[SevenNet-0 (machine-learned potential)] LiFeSe2 in P63mc: volume per atom = 17 Å3/atom
[r2SCAN] PbCd2HgSe4 in Fmm2: volume per atom = 32 Å3/atom
[MACE-MPA-0 (machine-learned potential)] Li2RhGa in F-43m, +1.2% biaxial strain in the (001) plane: volume per atom = 14 Å3/atom; vs lab value: unstrained Li2RhGa (F-43m): volume 13.72 Å³/atom (diffraction)
[CHGNet 0.3.0+D3(BJ) (machine-learned potential)] thortveitite-type scandium pyrogermanate in C2/m: volume per atom = 13 Å3/atom
[HSE06] Mg2LaTaO6 in C2/m: volume per atom = 13 Å3/atom
[r2SCAN] NbMnC in P-62m: volume per atom = 10 Å3/atom
[r2SCAN] Sc2HfZr3Al6 in C2, Imm2 order with 33% unlike pairs: volume per atom = 19 Å3/atom
[r2SCAN] Ta2W3 in R-3m, -3% uniaxial strain along [0001]: volume per atom = 16 Å3/atom
[PBEsol] Mn2RuIn in F-43m: volume per atom = 14 Å3/atom
[HSE06] Ba4PtNi in C2/m: volume per atom = 45 Å3/atom
[LDA] Pd4AuCuSn2 in Pmmm, -4.5% biaxial strain in the (001) plane: volume per atom = 15 Å3/atom
[r2SCAN+D3(BJ)] PdHCl6 in C2/m: volume per atom = 21 Å3/atom
[HSE06] MnFe8Ni3 in Pmmm, at 5 GPa: volume per atom = 12 Å3/atom
[PET-MAD-S 1.6 (machine-learned potential)] Zr3Co4Si4 in Immm, -2.4% biaxial strain in the (001) plane: volume per atom = 13 Å3/atom
[r2SCAN+D3(BJ)] C8H6N2O2Te4 in P-1, +2% biaxial strain in the (010) plane: volume per atom = 15 Å3/atom
[EAM (force field)] Pd6NiAg in P4/mmm, +1% uniaxial strain along [001]: volume per atom = 15 Å3/atom